Calculated properties

Sn2Cu2Sr (I4/mmm) by r2SCAN meta-GGA → cell volume per atom 22.5 Å^3/atom
Cu5(NH3)4(CN)6 (P21/c) by r²SCAN+rVV10 → cell volume per atom 10.4 Å^3/atom [lab value: volume 11.46 Å³/atom (295 K, diffraction)]
AgCuBaAs2 (I-4m2) by r2SCAN meta-GGA → cell volume per atom 22.0 Å^3/atom
Cu2BrCl (I-42d) by r2SCAN meta-GGA → cell volume per atom 20.9 Å^3/atom
Pd3MnBa2As4 (P-4m2) by r2SCAN meta-GGA → cell volume per atom 21.4 Å^3/atom
BiAgO2 (C2/m) by r2SCAN meta-GGA → cell volume per atom 18.5 Å^3/atom
AuFrCl4 (C2/c) by r²SCAN+rVV10 → cell volume per atom 31.1 Å^3/atom
W2EuLiO8 (P2/c) by r2SCAN meta-GGA → cell volume per atom 12.5 Å^3/atom